formula, symmetry, system, theory, remark, computed E_gap [eV], observed
tetragonal V2AgCu, "P4mm, #99", -, SOGGA11, -, 0.00, -
trigonal RbGaGeCl6, "P312, #149", -, TPSSh, -, 3.72, -
trigonal BaSr2Mg6N6, "P-31m, #162", -, HSEsol, -, 2.57, -
cubic MgAu2Al, "Fm-3m, #225", -, MS-PBEl, -, 0.00, -
Pt2S2SeTe, Pm, +2.25% shear strain between [010] and [100], LAK, -, 0.00, -
cubic LiTiRhPb, "F-43m, #216", at p = 10 GPa, r²SCAN, -, 1.27, -
rhombohedral ScInAl2N4, "R-3m, #166", -, HSE, -, 2.69, -
rhombohedral Sc2CS, "R3m, #160", -, GGA-PBEsol, doubtful: the gap is so narrow that the bands may be crossed or inverted, 0.10, -
cubic MgHfRhGa, "F-43m, #216", -, revTPSS, -, 0.00, -
hexagonal NbRuSi, "P-6m2, #187", "(10-10) in-plane biaxial strain of +3%, no out-of-plane cell relaxation", BLYP, -, 0.00, "unstrained NbRuSi (TiFeSi type, oI36, Ima2): band gap 0 eV (a metal, no gap)"
WNbC, P-3m1, -, r2SCAN+SOC, -, 0.00, -
monoclinic ZnHg3S2Se2, "C2, #5", -, GGA-PBEsol, -, 0.00, -
rhombohedral KYSSe, "R3m, #160", -, revPBE0, -, 3.75, -
delafossite PdCoO2, -, [11-20]–[1-100] shear strain: +2.4%, DFT-LDA, -, 0.00, "unstrained PdCoO2 (delafossite, R-3m): band gap 0 eV (metallic, no gap)"
tetragonal MgRu2B2, "P4/mbm, #127", -, HSE03, -, 0.00, -
Nb3In, Cmcm, -, GGA-PBEsol, -, 0.00, "Nb3In (Pm-3n): band gap 0 eV (a metal, no gap)"
Li3MoO3F3, R3, +2% biaxial strain in the (0001) plane, mTASK, -, 5.27, -
tetragonal HfZrO4, "P-4m2, #115", superlattice period 1 + 1, DD-r2SCANH, -, 6.69, -
wurtzite BP, -, -, DD-r2SCANH, -, 1.80, BP (F-43m): band gap 2.0 eV (300 K)
trigonal SrRuTeO6, "P312, #149", uniaxial [0001] strain of -0.8%, HSE, -, 1.90, -
rhombohedral Sr2NaO2Br, "R-3m, #166", -, GGA-PBEsol, -, 2.12, -
Li2CdI4, P-42m, +2.4% biaxial strain in the (001) plane, r2SCAN+D3(BJ)-ATM, -, 3.07, -
orthorhombic Ti3Mn, "Immm, #71", -, HSE, -, 0.00, -
tetragonal TaNbSi2P2, "P4mm, #99", -, PBEsol+DMFT, -, 0.00, -
cubic NaAu3TiS4, "P-43m, #215", -, r²SCAN, -, 0.51, -
hexagonal BaCaAs2, "P-6m2, #187", -, LC-ωPBE, -, 4.89, -
monoclinic BeSiBiSb, "Cc, #9", -, HSE, -, 0.82, -
trigonal TlGeSbCl6, "P312, #149", using the TlGeSbBr6 cell parameters, r²SCAN, -, 2.88, -
SnSi2Ge, Cm, -, evGW0@r2SCAN, -, 0.81, -
orthorhombic CaO3, "Aea2, #41", -, ωB97X, -, 10.11, -
Ca2NI, P63/mmc, at 1.5 GPa, GGA-PBEsol, -, 2.18, -
Zr2S3Te, P3m1, -, r2SCAN-L, -, 0.00, -